Q: What does GGA-PBEsol give for Mo2Ta in Fd-3m?
A: The volume is 16.7 Å³/atom.

Q: What does EAM (force field) give for CoNiTa4 in Cccm?
A: The volume is 15.6 Å³/atom.

Task: estimate the LAK result for FNbO3Rb2 in I4mm.
Answer: volume 16.7 Å³/atom

Task: estimate the r2SCAN+rVV10 result for Se2Te4Zr3 in P-3m1 (-2.25% biaxial strain in the (0001) plane).
Answer: volume 28.1 Å³/atom

Task: estimate the r2SCAN meta-GGA result for MoTa2W5 in Pm.
Answer: volume 16.3 Å³/atom

Task: estimate the r2SCAN meta-GGA result for Cd2S7Sn5 in R3m.
Answer: volume 31.5 Å³/atom

Task: estimate the PET-MAD-S 1.6 (machine-learned potential) result for AsIn6P4Sb in P3m1 (-2% biaxial strain in the (0001) plane).
Answer: volume 26.8 Å³/atom

Q: What does r2SCAN meta-GGA give for AgCu2In4 in R-3m?
A: The volume is 20.7 Å³/atom.

Task: estimate the r2SCAN+rVV10 result for CSe2 in P42/mnm.
Answer: volume 29.9 Å³/atom

Task: estimate the GGA-PBEsol result for RhTi4Zn in P4/nmm (at 4 GPa).
Answer: volume 14.9 Å³/atom

Q: What does GGA-PBEsol give for CoPdPtSi3 in P4mm?
A: The volume is 12.8 Å³/atom.

Task: estimate the PET-MAD-S 1.6 (machine-learned potential) result for Mg2Si in Fm-3m.
Answer: volume 21.1 Å³/atom
As measured, it has a volume of 21.22 Å³/atom (diffraction).

Task: estimate the SevenNet-l3i5 (machine-learned potential) result for CaO8Rb2Se2 in R-3m.
Answer: volume 16.5 Å³/atom

Task: estimate the GGA-PBEsol result for BeCd3Mg2S6 in P3m1.
Answer: volume 22.3 Å³/atom

Task: estimate the GGA-PBEsol result for Al3S4 in C2/m.
Answer: volume 17.3 Å³/atom

Task: estimate the GFN1-xTB (tight binding) result for CHfN3Ti3 in P4/mmm (+1.5% uniaxial strain along [110]).
Answer: volume 9.8 Å³/atom

Q: What does HSE06 hybrid DFT give for Cu2HgSc3 in P4/mmm?
A: The volume is 18.8 Å³/atom.

Q: What does GGA-PBEsol give for C14H18Br2At2N2 in P-1 (at 1.5 GPa)?
A: The volume is 11.1 Å³/atom.

Task: estimate the PET-MAD-S 1.6+D3(BJ) (machine-learned potential) result for C3Si2 in C2/m.
Answer: volume 9.8 Å³/atom

Task: estimate the r2SCAN meta-GGA result for AgAu2CsSe2 in C2/m (C2/m order with 33% unlike pairs).
Answer: volume 32.1 Å³/atom

Q: What does r2SCAN meta-GGA give for CdSTe2Zn2 in C222?
A: The volume is 24.7 Å³/atom.

Q: What does GGA-PBEsol give for Al4BaS8Sr in C222 (+1% biaxial strain in the (100) plane)?
A: The volume is 24.4 Å³/atom.

Task: estimate the r2SCAN+SOC result for Ta8Ru3Zn in P4/mmm.
Answer: volume 16.5 Å³/atom

Q: What does GGA-PBEsol give for Fe2Pt7 in P-31m (+1.5% uniaxial strain along [0001])?
A: The volume is 14.5 Å³/atom.